Experiment gives CrOCl (Pmmn) a bulk modulus of 29 GPa (orthorhombic FeOCl-type layered ambient phase, single crystal, single-crystal x-ray diffraction in diamond anvil cell). Calculations on CrOCl [Pmmn, #59] with BEEF-vdW yield a bulk modulus of 39 GPa.

With r2SCAN0, we obtain for Cr3Si [Pm-3n] a bulk modulus of 108 GPa.

In the lab, Ti2Y2O7 (Fd-3m) shows a bulk modulus of 204 GPa (high-pressure X-ray diffraction). With vdW-DF2, we obtain for pyrochlore Ti2Y2O7 a bulk modulus of 175 GPa.

When WB4 (hexagonal hP10, P63/mmc) is measured, the bulk modulus is 262.5 GPa (single crystal, 295 K, single-crystal X-ray diffraction under pressure to 54 GPa). With DFT (PBE), we obtain for WB4 [P63/mmc, #194] a bulk modulus of 295 GPa.